DFT results

HSE06+D3 predicts that AgGaP₂Se₅S (#1) (remark: without LO-TO splitting) has a top optical phonon of 548 cm-1. DFT (r2SCAN) gives Au2ZnGeTe4 (I-4) (on the lattice of Ag2ZnGeTe4) (remark: without LO-TO splitting) a top optical phonon of 200 cm-1. DFT (r2SCAN) predicts that Sc2InAl2N5 (R3m) (remark: without LO-TO splitting) has a top optical phonon of 729 cm-1. DFT (PBEsol) predicts that Nb₅Au (#123) (remark: without LO-TO splitting) has a top optical phonon of 225 cm-1. DFT (r2SCAN) predicts that wurtzite cadmium monoxide (#186) (remark: without LO-TO splitting) has a top optical phonon of 437 cm-1. In experiments on CdO (rocksalt, Fm-3m), the highest zone-centre phonon is 262 cm⁻¹ (infrared measurements). DFT (r2SCAN) gives HgZnSe₂ (#8) (remark: without LO-TO splitting) a top optical phonon of 212 cm-1. DFT (PBEsol) gives AgPbAlTe3 (Cm) (on the lattice of AgCdAlTe3) (remark: without LO-TO splitting) a top optical phonon of 356 cm-1. DFT (r2SCAN) predicts that zincblende magnesium selenide (-0.75% (110) biaxial strain) (remark: without LO-TO splitting) has a top optical phonon of 278 cm-1. r²SCAN+D4 predicts that AgHI2 (I4/mcm) (remark: without LO-TO splitting) has a top optical phonon of 744 cm-1. DFT (LDA) predicts that Sc2Se3 (P21/m) (remark: without LO-TO splitting) has a top optical phonon of 314 cm-1. MACE-MPA-0 (machine-learned potential) gives lutetium hafnate (#12) (constrained to the La₂Hf₂O₇ lattice) (remark: without LO-TO splitting) a top optical phonon of 678 cm-1. DFT (r2SCAN) gives TiAu2Cu (P4/mmm) (remark: without LO-TO splitting) a top optical phonon of 211 cm-1.